Q: What does HSE06 give for orthorhombic strontium lead tin chloride (SrPb2SnCl8) [Pmmm, No. 47]?
A: The calculated smallest direct gap is 4.26 eV, the calculated electronic band gap E_g with SOC included is 3.45 eV and the calculated direct band gap with SOC is 3.78 eV.

Task: estimate the r²SCAN+rVV10 result for monoclinic C9H7N7 [Pc, No. 7].
Answer: calculated smallest direct gap 3.64 eV

Q: What does HSE06 give for KAs4O6Cl [P6/mmm]?
A: The calculated smallest direct gap is 4.84 eV and the calculated electronic band gap E_g with SOC included is 4.67 eV.

Q: What does HSE06 give for cubic nickel indium chromium selenide (NiInCr4Se8) [F-43m, No. 216]?
A: The calculated smallest direct gap is 1.02 eV.

Q: What does HSE06 give for monoclinic thallium uranium chloride (Tl2UCl6) [C2/m, No. 12]?
A: The calculated smallest direct gap is 3.22 eV.

Task: estimate the GW (G0W0@r²SCAN) result for monoclinic barium yttrium fluoride (BaYF5) [C2/c, No. 15].
Answer: calculated smallest direct gap 11.58 eV, quasi-particle pole strength at the valence band top 0.80, quasiparticle residue at the bottom of the conduction band 0.88, calculated electronic band gap E_g with SOC included 11.58 eV and calculated direct band gap with SOC 11.58 eV

Task: estimate the GW (G0W0@HSE06) result for orthorhombic silver palladium oxide (Ag2PdO2) [Immm, No. 71].
Answer: calculated smallest direct gap 2.29 eV, quasi-particle pole strength at the valence band top 0.76, quasiparticle residue at the bottom of the conduction band 0.80, calculated electronic band gap E_g with SOC included 1.31 eV and calculated direct band gap with SOC 2.30 eV

Task: estimate the r2SCAN result for monoclinic CuSbS2 [C2/c, No. 15].
Answer: calculated smallest direct gap 1.36 eV and calculated electronic band gap E_g with SOC included 1.24 eV
Experimentally, CuSbS2 (Pnma) has a band gap of 1.4 eV (powder, diffuse reflectance). Experimentally, CuSbS2 (orthorhombic chalcostibite, Pnma) has a smallest direct gap of 1.41 eV (powder, UV-VIS-NIR diffuse reflectance).

Task: estimate the GW (G0W0@r²SCAN) result for monoclinic SrZrGe2O7 [C2, No. 5].
Answer: calculated smallest direct gap 6.63 eV, quasi-particle pole strength at the valence band top 0.78, quasiparticle residue at the bottom of the conduction band 0.84, calculated electronic band gap E_g with SOC included 6.63 eV and calculated direct band gap with SOC 6.63 eV

Q: What does r²SCAN+rVV10 give for orthorhombic C2H5O5P [P212121, No. 19]?
A: The calculated smallest direct gap is 5.91 eV.

Task: estimate the HSE06 result for rhombohedral rubidium magnesium zinc chloride (Rb2MgZnCl6) [R-3m, No. 166].
Answer: calculated smallest direct gap 5.07 eV and calculated electronic band gap E_g with SOC included 5.07 eV

Q: What does HSE06 give for triclinic SrNb(BO3)2 [P-1, No. 2]?
A: The calculated smallest direct gap is 2.06 eV.

Q: What does GW (G0W0@r²SCAN) give for Na2ZnSiO4 [Pc]?
A: The calculated smallest direct gap is 6.74 eV, the quasi-particle pole strength at the valence band top is 0.79, the quasiparticle residue at the bottom of the conduction band is 0.86, the calculated electronic band gap E_g with SOC included is 6.51 eV and the calculated direct band gap with SOC is 6.74 eV.

Q: What does HSE06 give for hexagonal potassium tin antimonide (KSnSb) [P63mc, No. 186]?
A: The calculated smallest direct gap is 0.78 eV, the calculated electronic band gap E_g with SOC included is 0.64 eV and the calculated direct band gap with SOC is 0.68 eV.
In the lab, it shows an optical gap of 0.54 eV (from a Tauc plot for an indirect gap, at an unstated temperature, by diffuse reflectance).

Q: What does HSE06 give for monoclinic cesium sodium cobalt fluoride (Cs2NaCoF6) [C2/m, No. 12]?
A: The calculated smallest direct gap is 4.06 eV.

Task: estimate the HSE06 result for monoclinic TlZrS2F [P21/m, No. 11].
Answer: calculated smallest direct gap 1.90 eV, calculated electronic band gap E_g with SOC included 1.88 eV and calculated direct band gap with SOC 1.88 eV

Task: estimate the HSE06 result for tetragonal rubidium sodium neptunium oxide (RbNa2Np2O7) [I4/mmm, No. 139].
Answer: calculated smallest direct gap 3.18 eV

Task: estimate the HSE06 result for trigonal lithium manganese plutonium oxide (LiMnPuO6) [P-31c, No. 163].
Answer: calculated smallest direct gap 2.58 eV

Task: estimate the r²SCAN+rVV10 result for Cs2LaBiSe4 [P2/m].
Answer: calculated smallest direct gap 2.27 eV and calculated electronic band gap E_g with SOC included 1.57 eV

Task: estimate the HSE06 result for Ba3Cr2PuO9 [P-3m1].
Answer: calculated smallest direct gap 2.28 eV

Q: What does HSE06 give for monoclinic calcium tin sulfide (Ca5SnS6) [C2/m, No. 12]?
A: The calculated smallest direct gap is 2.99 eV, the calculated electronic band gap E_g with SOC included is 2.67 eV and the calculated direct band gap with SOC is 2.98 eV.

Q: What does HSE06 give for monoclinic C14H4N2O8Pb2 [C2/c, No. 15]?
A: The calculated smallest direct gap is 3.35 eV, the calculated electronic band gap E_g with SOC included is 3.19 eV and the calculated direct band gap with SOC is 3.32 eV.

Task: estimate the HSE06 result for CaMn2O4 marokite.
Answer: calculated smallest direct gap 3.65 eV

Q: What does HSE06 give for tetragonal yttrium americium vanadium oxide (YAmV2O8) [I-4m2, No. 119]?
A: The calculated smallest direct gap is 2.93 eV.

Task: estimate the r2SCAN result for alluaudite-type KCu4(AsO4)3.
Answer: calculated smallest direct gap 1.20 eV

Task: estimate the HSE06 result for monoclinic Na2HAsO4 [P21, No. 4].
Answer: calculated smallest direct gap 5.79 eV and calculated electronic band gap E_g with SOC included 5.66 eV

Q: What does HSE06 give for orthorhombic silver mercury bromide (AgHgBr3) [Cmc21, No. 36]?
A: The calculated smallest direct gap is 2.01 eV, the calculated electronic band gap E_g with SOC included is 2.00 eV and the calculated direct band gap with SOC is 2.00 eV.

Task: estimate the HSE06 result for monoclinic ScSeO4 [Pc, No. 7].
Answer: calculated smallest direct gap 4.96 eV and calculated electronic band gap E_g with SOC included 4.85 eV

Task: estimate the HSE06 result for orthorhombic zinc chromium oxide (Zn2CrO4) [Imma, No. 74].
Answer: calculated smallest direct gap 1.29 eV

Task: estimate the r²SCAN+U result for monoclinic sodium chromium plutonium oxide (NaCrPuO6) [C2/c, No. 15].
Answer: calculated smallest direct gap 1.60 eV and calculated electronic band gap E_g with SOC included 1.31 eV

Task: estimate the r²SCAN+rVV10 result for hexagonal barium strontium bismuth nitride (Ba3Sr3Bi2N2) [P63/mmc, No. 194].
Answer: calculated smallest direct gap 0.98 eV and calculated electronic band gap E_g with SOC included 0.72 eV

Q: What does HSE06 give for tetragonal SrLaCu2AmO6 [I4mm, No. 107]?
A: The calculated smallest direct gap is 2.45 eV.